Simulation summary

Mo2GeSi3 (P4mm), (110) surface, 4.6 Å film | rev-vdW-DF2 | calculated band gap Eg: 0.00 eV
orthorhombic perovskite YInO3(001) surface, 10.9 Å film | DFT (PBEsol) (remark: doubtful: the cell isn't fully relaxed) | calculated band gap Eg: 1.96 eV; vs observed: bulk YInO3 (P63cm): band gap = 3.8 eV (powder, diffuse reflectance edge)